Simulation summary

Q: What does r2SCAN meta-GGA give for hexagonal Zr₃InC₂ (P6₃/mmc)?
A: The volume per atom is 16.7 Å^3/atom.

Q: What does r2SCAN+rVV10 give for triclinic C₆H₄F₈N₂O₆ (P1̄) (under uniaxial strain of -1.5% in the [100] direction) (remark: doubtful)?
A: The me* is 7.64 m0.

Q: What does r2SCAN meta-GGA give for WFeIr2 (P4/mmm) (remark: without LO-TO splitting)?
A: The highest phonon wavenumber at q = 0 (without LO–TO splitting) is 220 cm⁻¹.

Task: estimate the DFT (PBEsol) result for tetragonal LuYSb (P4/nmm).
Answer: softest optical mode frequency at q = 0 (negative if unstable) 78.04 cm⁻¹

As measured, SrTiO3 (Pm-3m) has a smallest direct gap of 3.77 eV (cubic perovskite, single crystal, 300 K, spectroscopic ellipsometry).
Q: What does HSE06 hybrid DFT give for cubic strontium titanate (Pm3̄m)?
A: The theoretical smallest direct gap is 3.705 eV and the optical transition energy (median) is 8.627 eV.

Task: estimate the HSE06 hybrid DFT result for orthorhombic Al₃Ga₄Sb₄As₃ (Imm2).
Answer: theoretical energy gap 1.14 eV

Q: What does HISS+SOC give for hexagonal NiRbCsC₂ (P6̄m2) (keeping the CsRbPtC₂ lattice)?
A: The theoretical smallest direct gap is 2.229 eV.

Task: estimate the DFT-LDA result for monoclinic IrCo₂MoSi₅ (Cm) (remark: doubtful: it includes the strain energy of another functional's geometry).
Answer: E_f -0.49 eV/atom

Q: What does WC give for tetragonal CuCaAsF (P4/nmm) (under uniaxial strain of +1% in the [100] direction)?
A: The near-Fermi-level density of states (DOS, window half-width ≈ 0.2 eV) is 0.437 states/eV per atom.

Q: What does BEEF-vdW give for trigonal In₂CuAu₃ (P3m1) (remark: doubtful: it includes the strain energy of another functional's geometry)?
A: The E_f is 0.07 eV/atom.

Q: What does DFT (PBEsol) give for tetragonal copper aluminum ditelluride (I4̄2d) (under uniaxial strain of -0.8% in the [100] direction)?
A: The volume per atom is 26.8 Å^3/atom.

Task: estimate the MACE-MPA-0 (machine-learned potential) result for Sc3As2Se (C2/c).
Answer: E_f -1.50 eV/atom

Q: What does GLLB-SC give for rhombohedral GaTlF₆ (R3̄) (+3% biaxial strain parallel to (0001)) (remark: doubtful)?
A: The hole eff. mass (directional harmonic avg.) is 1.537 m0.

Task: estimate the DFT-LDA result for tetragonal Cu₄Au₄Ge (I4/mmm).
Answer: volume per atom 14.3 Å^3/atom

Task: estimate the r2SCAN meta-GGA result for tetragonal Au₂Rh₄Sc₂B (I4/mmm).
Answer: E_f -0.76 eV/atom

Q: What does DFT (PBEsol) give for Mn3Pd4In (I4/mmm) (remark: not the ground state)?
A: The net spin moment is 1.62 μB/atom.

Q: What does r2SCAN+rVV10 give for hexagonal VSnS₂Se₂ (P6̄m2)?
A: The net spin moment is 0.21 μB/atom.

Q: What does SG4 give for Rb2O8IBr (I-4m2) (at 2.5 GPa)?
A: The volume per atom is 17.8 Å^3/atom.

Task: estimate the SCAN+rVV10 result for pyrite-type SiN₂ ((001) in-plane biaxial strain of +2.4%, no out-of-plane cell relaxation) (remark: doubtful).
Answer: hole eff. mass (directional harmonic avg.) 0.709 m0

Task: estimate the r2SCAN meta-GGA result for orthorhombic Co₅W (Cmmm).
Answer: vL (polycrystal) 5.733 km/s, transverse elastic wave velocity in the polycrystal 3.106 km/s and elastic Debye temperature θD 460.0 K

Task: estimate the MACE-MPA-0+D3(BJ) (machine-learned potential) result for triclinic C₁₂H₁₀Cl₂CdN₂O₄ (P1̄) (remark: doubtful: it relaxed to a cell whose proportions differ from the given one's by over 8%).
Answer: volume per atom 11.5 Å^3/atom

Task: estimate the DFT-LDA result for CoGa2Al6 (P-62m).
Answer: theoretical energy gap 0.00 eV

Q: What does DFT (PBEsol) give for tetragonal Al₄Fe₅Si (P4/mmm)?
A: The E_f is -0.43 eV/atom.

Q: What does DFT (PBEsol) give for K2PdH6 (Fm-3m)?
A: The volume per atom is 14.7 Å^3/atom.

When CeCu2Si2 (I4/mmm) is measured, the volume is 16.59 Å³/atom (198 K, diffraction).
Task: estimate the PBEsol+D3(BJ) result for CeCu2Si2 (I4/mmm).
Answer: volume per atom 15.3 Å^3/atom

Task: estimate the r2SCAN meta-GGA result for IrNi11 (P-62m).
Answer: volume per atom 10.9 Å^3/atom

Task: estimate the HSE06 hybrid DFT result for NiCu3InBi (P3m1).
Answer: near-Fermi-level density of states (DOS, window half-width ≈ 0.2 eV) 0.322 states/eV per atom

Task: estimate the r2SCAN+D3(BJ) result for rhombohedral GeCl₃ (R3̄) (at 2 GPa).
Answer: optical transition energy (median) 9.119 eV

Q: What does r2SCAN+SOC give for Cu3Ag3Sn2Sb2 (Pm)?
A: The volume per atom is 19.5 Å^3/atom.

Task: estimate the r2SCAN+D3(BJ) result for C23H12F3NO6Te4 (P-1) (remark: doubtful: it includes the strain energy of another functional's geometry).
Answer: E_f -0.26 eV/atom

Q: What does SevenNet-0 (machine-learned potential) give for tetragonal Sr₆CSeCl₆ (P4/mmm) (keeping the Sr₆CTeCl₆ lattice)?
A: The bulk modulus is 31 GPa.

Q: What does DFT (PBEsol) give for TiTaO4 (I41/a) (at 20 GPa)?
A: The theoretical energy gap is 0.00 eV.